compound	symmetry	observed	theory	remark	spin moment of Cu [μB]
CaCuP2O7	P21/c	-	BLYP	-	0.64
orthorhombic lithium copper vanadate	-	ordered moment = 0.31 μB (for Cu, by neutron diffraction, on a single crystal)	HSEsol	-	0.75
copper oxysulfate (Cu2O(SO4))	C2/m, #12	ordered moment = 0.86 μB (monoclinic dolerophanite, for Cu, 1.5 K, neutron powder diffraction)	HSEsol	-	0.74
CuHg(SeO3)2	P21/c	-	rev-vdW-DF2	-	0.58
Cu3Mg(OH)6Cl2	P-3m1	-	GGA-PBE	-	0.61
Ba2Cu3O4Cl2	I4/mmm, #139	ordered moment = 0.61 μB (for Cu, 5 K, neutron powder diffraction)	revPBE+D3	-	0.43
green phase BaTm2CuO5	-	-	revPBE+D3	4f moments left out	0.55
Ba2CuTeO6	C2/m	-	vdW-DF-cx	-	0.52
copper metaborate CuB2O4	-	-	r2SCAN+D4	-	0.70